Simulation summary

## Nb2 Pb1 (space group I4/mmm, no. 139)
TPSS results
density of states within about 0.2 eV of the Fermi level: 0.471 states/eV per atom
mean Fermi velocity: 4.404 10⁵ m/s

## PuCo2 (space group Fd-3m)
r²SCAN results
density of states within about 0.2 eV of the Fermi level: 1.881 states/eV per atom
spin polarisation near the Fermi level: 61.61 %
largest spin moment on one atom: 4.512 μB

## Cu1 Sb1 (space group P2_1/m, no. 11), at 4 GPa
HSE results
density of states within about 0.2 eV of the Fermi level: 0.314 states/eV per atom
mean Fermi velocity: 11.84 10⁵ m/s

## Mo1 Nb1 (space group C2/m, no. 12)
HSE results
density of states within about 0.2 eV of the Fermi level: 0.508 states/eV per atom

## VCu (space group P4/mmm)
LDA results
density of states within about 0.2 eV of the Fermi level: 1.029 states/eV per atom
mean Fermi velocity: 4.234 10⁵ m/s

## AgAl7 (space group Fm-3m)
revTPSS results
density of states within about 0.2 eV of the Fermi level: 0.301 states/eV per atom

## FePt3 (space group R-3m), on the lattice of MoPt3
optB88-vdW results
density of states within about 0.2 eV of the Fermi level: 1.044 states/eV per atom
mean Fermi velocity: 4.181 10⁵ m/s
spin polarisation near the Fermi level: -5.33 %
largest spin moment on one atom: 2.952 μB
measured: unstrained FePt3 (Cu3Au type, Pm-3m): ordered moment = 3.3 μB (for Fe, 0 K, saturation moment)

## BaCa2Zn2CdIn (space group R3m)
LAK results
density of states within about 0.2 eV of the Fermi level: 0.571 states/eV per atom

## Ag1 Co4 Ti5 (space group P4/mmm, no. 123)
r²SCAN results
density of states within about 0.2 eV of the Fermi level: 0.624 states/eV per atom
spin polarisation near the Fermi level: 54.97 %
largest spin moment on one atom: 1.238 μB

## indium(I) selenide (In2Se) (space group Fmm2, no. 42)
rev-vdW-DF2 results
density of states within about 0.2 eV of the Fermi level: 0.258 states/eV per atom
mean Fermi velocity: 6.659 10⁵ m/s

## As2 In3 Sb1 (space group P-3m1, no. 164)
WC results
density of states within about 0.2 eV of the Fermi level: 0.489 states/eV per atom

## Hg2 Pd1 Ta1 (space group P4/mmm, no. 123)
MS-PBEl results
density of states within about 0.2 eV of the Fermi level: 1.047 states/eV per atom
mean Fermi velocity: 3.231 10⁵ m/s

## Au1 Ni2 Sn4 (space group R-3m, no. 166)
LDA results
density of states within about 0.2 eV of the Fermi level: 0.383 states/eV per atom

## Al4 Co3 Cu1 (space group P4/mmm, no. 123), +2.4% uniaxial deformation along [100]
GGA-PBEsol results
density of states within about 0.2 eV of the Fermi level: 0.446 states/eV per atom
energy relative to the unstrained cell: 4.051 meV/atom
uniaxial stress, positive in tension: 4.130 GPa

## diiron silicide (Fe2Si) (space group P-3m1, no. 164), biaxial ε_∥ = -0.5%, (0001) plane
MS1 results
remark: doubtful
density of states within about 0.2 eV of the Fermi level: 0.253 states/eV per atom
spin polarisation near the Fermi level: 97.20 %
largest spin moment on one atom: 2.669 μB

## Hf2 N4 Zr3 (space group P-3m1, no. 164), at 6 GPa
GGA-PBEsol results
remark: doubtful
density of states within about 0.2 eV of the Fermi level: 0.462 states/eV per atom

## Ge1 Ti2 (space group I4/mcm, no. 140)
MS-B86bl results
density of states within about 0.2 eV of the Fermi level: 0.492 states/eV per atom

## Ag1 Al5 In1 (space group P4/mmm, no. 123), keeping the AgInGa5 lattice
HISS+SOC results
density of states within about 0.2 eV of the Fermi level: 0.241 states/eV per atom

## SnTe (space group P63/mmc), on the lattice of PbTe
r²SCAN results
density of states within about 0.2 eV of the Fermi level: 0.115 states/eV per atom
shear modulus (Hill average): 19.45 GPa
Young's modulus (Hill average): 48.18 GPa
elastic constant C11: 45.86 GPa
elastic constant C12: 16.47 GPa
elastic constant C13: 23.56 GPa
measured: unstrained SnTe (Fm-3m): shear modulus = 20.8 GPa (isotropic average of measured elastic constants), Young's modulus = 51.2 GPa (ultrasonic pulse echo)

## Re3 S4 Se2 (space group P3m1, no. 156)
rSCAN results
density of states within about 0.2 eV of the Fermi level: 0.905 states/eV per atom

## La5Ag4Sn (space group P4/mmm)
r²SCAN results
density of states within about 0.2 eV of the Fermi level: 0.896 states/eV per atom

## Ba1 Pd2 Zn1 (space group Pmmn, no. 59)
AM05 results
remark: doubtful
density of states within about 0.2 eV of the Fermi level: 0.410 states/eV per atom

## Bi2Te3-type diindium tritelluride (space group R-3m, no. 166), at 1 GPa
r²SCAN+D3(BJ) results
density of states within about 0.2 eV of the Fermi level: 0.216 states/eV per atom

## Ga1 Nb1 Zr1 (space group I4/mmm, no. 139)
r²SCAN results
density of states within about 0.2 eV of the Fermi level: 0.802 states/eV per atom